C10H8 (P21/c): calculated and measured properties

### Volume
| source | value | notes |
|---|---|---|
| SevenNet-0+D3(BJ) (machine-learned potential) | 8.977 Å³/atom | calculated |
| vdW-DF3-opt2 | 9.068 Å³/atom | calculated |
| PBEsol+D3(BJ) | 8.781 Å³/atom | calculated |
| r2SCAN+D3(BJ) | 9.161 Å³/atom | calculated |
| DFT-LDA | 8.528 Å³/atom | calculated |
| r2SCAN+D3(BJ)-ATM | 9.305 Å³/atom | calculated |
| HSE06+D3 | 9.533 Å³/atom | calculated |
| rVV10 | 9.226 Å³/atom | calculated |
| r2SCAN+rVV10 | 9.09 Å³/atom | calculated |
| PET-MAD-S 1.6+D3(BJ) (machine-learned potential) | 9.314 Å³/atom | calculated |
| HSE06+D3(BJ) | 9.201 Å³/atom | calculated |
| experiment | 9.51 Å³/atom | 293 K, diffraction |
| experiment | 10.22 Å³/atom | 173 K, diffraction |

### Band gap
| source | value | notes |
|---|---|---|
| TASK | 3.62 eV | calculated |
| non-SCC DFTB+LJ (tight binding) | 3.70 eV | calculated |
| B3PW91 | 4.29 eV | calculated |
| rVV10 | 2.93 eV | calculated |
| HSE06 hybrid DFT | 3.83 eV | calculated |
| r2SCAN+D4 | 3.21 eV | calculated |
| SOGGA | 2.99 eV | calculated |
| DFT-LDA | 2.94 eV | calculated |
| SCC-DFTB+LJ (tight binding) | 3.50 eV | calculated |
| PBEsol+D3 | 3.05 eV | calculated |
| HSE06+D3 | 4.00 eV | calculated |
| PBEsol+D3(BJ) | 2.98 eV | calculated |
| HSE06+D3(BJ) | 3.89 eV | calculated |
| r2SCAN+D3(BJ)-ATM | 3.22 eV | calculated |
| experiment | 3.9 eV | optical gap, lowest singlet exciton |
| experiment | 5.0 eV | lower end of the quoted range of measured gaps |

### Formation energy
| source | value | notes |
|---|---|---|
| r2SCAN+D3(BJ) | -0.063 eV/atom | calculated |
| r2SCAN+rVV10 | -0.005 eV/atom | calculated |
| PET-MAD-S 1.6+D3(BJ) (machine-learned potential) | -0.027 eV/atom | calculated |
| vdW-DF3-opt2 | -0.012 eV/atom | calculated |
| r2SCAN+D3(BJ)-ATM | -0.067 eV/atom | calculated |
| rVV10 | -0.102 eV/atom | calculated |
| SevenNet-0+D3(BJ) (machine-learned potential) | -0.086 eV/atom | calculated |
| experiment | 78.53 kJ/mol, or 0.04522 eV/atom | formation enthalpy, 298.15 K, combustion calorimetry |